Computed values

orthorhombic lead hafnium tin oxide Pb2HfSnO6 (Pmm2), (001) biaxial strain, ε = +2.4%
functional: DFT (PBEsol)
cell volume per atom: 14.3 A^3/atom

monoclinic scandium aluminum nitride Sc2AlN3 (C2/m)
functional: DFT (LDA)
cell volume per atom: 10.1 A^3/atom

rutile HfO2 (P42/mnm)
functional: DFT (LDA)
cell volume per atom: 12.2 A^3/atom
measured: HfO2 (P21/c): volume 11.53 Å³/atom (diffraction)

tetragonal Ta-Nb-Co compound TaNbCo6 (P4/mmm), -1% strain applied along the [100] axis
functional: DFT (LDA)
cell volume per atom: 11.2 A^3/atom

chalcopyrite cadmium silicon arsenide (I-42d)
functional: PET-OMat-S (machine-learned potential)
cell volume per atom: 24.8 A^3/atom

rhombohedral hafnium niobium nitride Hf3Nb2N5 (R-3m)
functional: DFT (PBE)
cell volume per atom: 11.3 A^3/atom

Mn2Fe2Co10NiPd (I4/mmm), -2% biaxial strain in the (001) plane
functional: MACE-MPA-0 (machine-learned potential)
cell volume per atom: 11.5 A^3/atom

orthorhombic chromium zirconium titanium nitride Cr2ZrTiN4 (Pmm2), +0.5% strain applied along the [010] axis
functional: MACE-MPA-0 (machine-learned potential)
cell volume per atom: 9.7 A^3/atom

orthorhombic lead tin oxide PbSnO2 (Pma2)
functional: rev-vdW-DF2
cell volume per atom: 18.8 A^3/atom

α-gallium phosphate, (0001) biaxial strain, ε = -1.5%
functional: SevenNet-0+D3(BJ) (machine-learned potential)
cell volume per atom: 12.7 A^3/atom
measured: unstrained GaPO4 (P3121): volume 12.60 Å³/atom (173 K, diffraction)

rhombohedral scandium zinc gallium oxide ScZnGaO4 (R3m)
functional: DFT (PBE)
cell volume per atom: 11.7 A^3/atom

tetragonal lithium silver gallium sulfide LiAgGa2S4 (I-42m)
functional: PET-OMat-S+D3(BJ) (machine-learned potential)
cell volume per atom: 20.2 A^3/atom

rhombohedral indium gallium phosphide InGa3P4 (R3m), -2.4% strain applied along the [1-100] axis
functional: DFT (LDA)
cell volume per atom: 20.7 A^3/atom

Hf2TiS3Se3 (Cm)
functional: r²SCAN+D3(BJ)
cell volume per atom: 22.7 A^3/atom

orthorhombic rubidium manganese selenide Rb2MnSe2 (Ibam)
functional: DFT (PBE)
cell volume per atom: 34.3 A^3/atom
measured: volume 33.13 Å³/atom (diffraction)

CrCTe (Pmn21), -2% biaxial strain in the (010) plane
functional: MACE-MPA-0 (machine-learned potential)
remark: doubtful: it relaxed to a cell whose proportions differ from the given one's by over 8%
cell volume per atom: 15.0 A^3/atom